Calculations on In2GaAlO6 (R3) (+2% biaxial strain in the (0001) plane) with PBEsol yield a ΔE vs. the undeformed cell of 9.774 meV per atom and a mean biaxial stress (tension positive) of 7.538 GPa.
Calculations on KCsH2F4 (I422) ((001) plane strained biaxially by +0.8%) with PBEsol yield a ΔE vs. the undeformed cell of 0.020 meV per atom and a mean biaxial stress (tension positive) of 0.380 GPa.
Calculations on TaSb2VO10 (Amm2) (+2.25% (010) biaxial strain, out-of-plane dimension fixed) with PBEsol yield a mean biaxial stress (tension positive) of 4.783 GPa.
With PET-OMAD-S (machine-learned potential), we obtain for SnSi5Ge5C (Cm) an average volume per atom of 20.1 Å^3/atom.
With PBEsol, we obtain for AlFe (Pm-3m) (under 5 GPa pressure) a net spin moment of 0.32 μB/atom.
Calculations on Pb5S3Te2 (I4/mmm) with AM05 (remark: doubtful: it includes the strain energy of another functional's geometry) yield a heat of formation of -0.39 eV per atom.
Calculations on hexagonal GaInO3 (+2% (0001) biaxial strain, out-of-plane dimension fixed) with PBE yield a calculated minimum direct band gap of 1.504 eV. Experimentally, unstrained GaInO3 (β-Ga2O3 type, C2/m) has a band gap of 3.3 eV (approximate).
Calculations on 8H-ZnS with PBE0@PBE yield a calculated minimum direct band gap of 4.178 eV. In the lab, it shows a band gap of 3.83 eV (8H).
Calculations on Cd2SeTe (R3m) (+3% (0001) biaxial strain, out-of-plane dimension fixed) with PBE0@PBE yield a calculated energy gap of 1.50 eV.
Calculations on a 2D sheet of PtSn2S2Se4 (ε_biax = +0.8% in plane) with HSE06@PBE yield a CBM depth below vacuum of 4.48 eV.
With PBE, we obtain for Al3GaN4 (P-43m) ((001) plane strained biaxially by -2%) a static dielectric constant κ of 8.9.
Calculations on SnGe4Se5 (Cm) with MACE-MPA-0 (machine-learned potential) (remark: without LO-TO splitting) yield a top zone-centre optical mode of 181 cm⁻¹.
With r2SCAN+D4, we obtain for GaCuO2 (P3m1) a net spin moment of 0.06 μB/atom.
With MACE-MPA-0 (machine-learned potential), we obtain for WPBr (P-6m2) (remark: doubtful: it includes the strain energy of another functional's geometry) a heat of formation of 0.15 eV per atom.
Calculations on NbInS2Se2 (Pm) (uniaxially strained by +1.5% along [001]) with rev-vdW-DF2 yield an average volume per atom of 24.5 Å^3/atom.
Calculations on rhombohedral YOF (R-3m) with PBEsol (remark: without LO-TO splitting) yield a top zone-centre optical mode of 482 cm⁻¹.
With LDA, we obtain for MoWSe4 (P-6m2) ((0001) plane strained biaxially by +0.75%) a calculated energy gap of 0.72 eV. Experiment gives Mo0.5W0.5Se2 (monolayer, P63/mmc) an optical gap of 1.65 eV (monolayer, 12 K, photoluminescence).
With GFN1-xTB (tight binding), we obtain for SnSi4Ge5 (Cm) a B_0 of 75 GPa.
With PBE, we obtain for Ga2NP (P3m1) ((0001) plane strained biaxially by -1.5%) a density of states N(E) averaged over approximately E_F ± 0.2 eV of 0.090 states/eV per atom, a ΔE vs. the undeformed cell of 5.491 meV per atom and a mean biaxial stress (tension positive) of -3.413 GPa.
Calculations on cubic RbCdF3 (Pm-3m) (+2.25% shear strain between [001] and [110]) with PBEsol (remark: doubtful) yield a direction-averaged hole mass m_h (harmonic mean) of 0.998 m_0.
With HSE06@PBE, we obtain for monoclinic HfO2 (+2.4% (001) biaxial strain, out-of-plane dimension fixed) a calculated energy gap of 5.86 eV. In experiments on unstrained HfO2 (monoclinic, P21/c), the band gap is 5.7 eV.
With AM05, we obtain for rutile TiO2 (P42/mnm) ((001) plane strained biaxially by -0.5%) a calculated energy gap of 1.80 eV. When unstrained TiO2 (rutile, P42/mnm) is measured, the band gap is 3.0 eV.
Calculations on YSc4GaN6 (P4mm) with MACE-MPA-0 (machine-learned potential) yield a heat of formation of -1.52 eV per atom.
With CHGNet 0.3.0 (machine-learned potential), we obtain for TiPbO3 (Amm2) (remark: without LO-TO splitting) a top zone-centre optical mode of 533 cm⁻¹. When TiPbO3 (tetragonal perovskite, P4mm) is measured, the highest zone-centre phonon is 626.8 cm⁻¹ (ceramic, 300 K, unpolarised Raman).
Calculations on CrTe (Fm-3m) with r²SCAN yield a Debye temperature from elastic constants of 268.4 K.
With rev-vdW-DF2, we obtain for HfSiC2 (P3m1) a direction-averaged hole mass m_h (harmonic mean) of 1.081 m_0.
With PBE, we obtain for sphalerite ZnSe a B_0 of 57 GPa. In the lab, it shows a bulk modulus of 62.5 GPa.
Calculations on 3R-LiTiS2 (R-3m) with optB88-vdW (remark: doubtful) yield a net spin moment of 0.08 μB/atom.
With r²SCAN, we obtain for W4N3 (I4/mmm) (under 2 GPa pressure) a volume change of -0.569 %.
Calculations on SnSiO4 (P21) ((001) plane strained biaxially by +2%) with HSE06@PBE yield a calculated minimum direct band gap of 4.988 eV.
With BLYP, we obtain for InGaZnO4 (R3m) (-1.2% uniaxial strain along [0001]) an effective mass of electrons of 0.17 m_0. As measured, unstrained InGaZnO4 (amorphous) has an electron mass of 0.34 m_e.
Calculations on Fe2HgS4 (Fd-3m) with MACE-MPA-0 (machine-learned potential) yield a frequency of the lowest Γ-point optical mode (negative values denote imaginary frequencies) of 57.64 cm⁻¹.